Crystal & Symmetry & Case & measured & Theory & Remark & Atomic volume [A^3/atom] \\
\hline
orthorhombic MnCuPd$_2$ & No. 47 & - & - & PET-OMat-S (machine-learned potential) & not the ground state & 14.3 \\
rhombohedral Zn$_2$HfSiO$_6$ & No. 146 & - & - & SevenNet-l3i5+D3(BJ) (machine-learned potential) & - & 10.1 \\
smithsonite (zinc(II) carbonate) & - & external pressure of 20 GPa & ZnCO3 (R-3c) at ambient pressure: volume 9.39 Å³/atom (diffraction) & MACE-MPA-0 (machine-learned potential) & - & 8.6 \\
orthorhombic LiSbO$_2$ & No. 51 & (001)-plane biaxial strain: +2% & - & DFT (PBE) & - & 14.5 \\
Ce2CdHgO6 & R32 & - & - & CHGNet 0.3.0+D3(BJ) (machine-learned potential) & - & 15.4 \\
hexagonal barium hydride chloride & No. 194 & - & BaHCl (P4/nmm): volume 23.29 Å³/atom (diffraction) & RPBE & doubtful: it relaxed to a cell whose proportions differ from the given one's by over 8% & 25.8 \\
NbCu & P4/mmm & - & - & PET-OMAD-S (machine-learned potential) & - & 14.5 \\
tetragonal Ba$_2$SnTiO$_6$ & No. 123 & (001)-plane biaxial strain: -1.6% & - & DFT (PBE) & - & 13.6 \\
δ-WN & P-6m2 & - & volume 10.23 Å³/atom (diffraction) & LAK & - & 10.5 \\
Sr2TiNbO6 & P4/mmm & - & - & MACE-MPA-0 (machine-learned potential) & - & 13.0 \\
wurtzite gallium(III) arsenide & - & - & GaAs (F-43m): volume 22.59 Å³/atom (diffraction) & RPBE & - & 25.0 \\
rhombohedral BiSe$_3$ & No. 160 & - & - & GFN1-xTB (tight binding) & - & 22.4 \\
orthorhombic Co$_2$Ni$_3$Si$_{10}$ & No. 71 & +2.4% strain applied along the [010] axis & - & MACE-MPA-0 (machine-learned potential) & - & 13.3 \\
tetragonal Mg$_2$ZnO$_3$ & No. 139 & (001)-plane biaxial strain: +1.6% & - & SevenNet-0 (machine-learned potential) & - & 10.0 \\
Pb2SSe & R-3m & - & - & DFT (PBEsol) & - & 27.0 \\
trigonal zinc germanium dinitride & No. 156 & - & ZnGeN2 (Pna21): volume 11.40 Å³/atom (diffraction) & vdW-DF-cx & - & 11.8 \\
tetragonal ordered Ba$_{0.5}$Sr$_{0.5}$HfO$_3$ & No. 123 & - & - & LAK & - & 14.4 \\
orthorhombic NbTi$_3$O$_8$ & No. 21 & (001)-plane biaxial strain: -0.5% & - & MACE-MPA-0 (machine-learned potential) & - & 12.3 \\
monoclinic potassium bisulfide & No. 11 & - & - & DFT (PBEsol) & - & 22.1 \\
wurtzite GaP & P63mc & - & GaP (F-43m): volume 20.24 Å³/atom (diffraction) & DFT (PBE) & - & 20.8 \\
orthorhombic Pb$_3$SnSe$_2$Te$_2$ & No. 47 & - & - & r2SCAN meta-GGA & - & 31.8 \\
B8 ferrous oxide & No. 194 & +3% strain applied along the [11$\bar{2}$0] axis & unstrained FeO (R-3m): volume 10.04 Å³/atom (12 K, diffraction) & PET-OMat-S (machine-learned potential) & doubtful: it relaxed to a cell whose proportions differ from the given one's by over 8% & 10.9 \\
monoclinic ZrSi$_3$C$_4$ & No. 6 & external pressure of 3 GPa & - & DFT (PBEsol) & - & 12.4 \\
monoclinic In$_4$B$_2$P$_3$Sb$_2$As & No. 8 & - & - & vdW-DF-cx & - & 21.8 \\
Ti2TaNbB8 & Pmmm & +3% biaxial strain in the (100) plane & - & DFT (PBEsol) & - & 9.1 \\
tetragonal CaSnZr$_2$O$_6$ & No. 123 & - & - & SevenNet-l3i5 (machine-learned potential) & - & 14.6 \\
monoclinic Ga$_2$NP & No. 8 & - & - & PBEsol+D3 & - & 15.4 \\
trigonal ordered Hg$_{0.25}$Cd$_{0.75}$S$_{0.5}$Se$_{0.5}$ & No. 156 & (0001)-plane biaxial strain: +2% & - & Stillinger-Weber (force field) & - & 27.0 \\
orthorhombic ordered Sn$_{0.5}$Ge$_{0.25}$Si$_{0.25}$O$_2$ & No. 35 & (001)-plane biaxial strain: -1% & - & MACE-MPA-0 (machine-learned potential) & - & 10.5 \\
NbMoS4 & P-6m2 & at 0.5 GPa & - & PBE+D3(BJ) & - & 17.8 \\
W3ReS8 & Pmm2, orthorhombic & -2.4% [001] uniaxial strain & - & PBE+D3(BJ) & - & 17.0 \\
cubic ordered Ga$_{0.25}$Al$_{0.75}$N & No. 215 & external pressure of 16 GPa & - & MS2 & - & 9.9 \\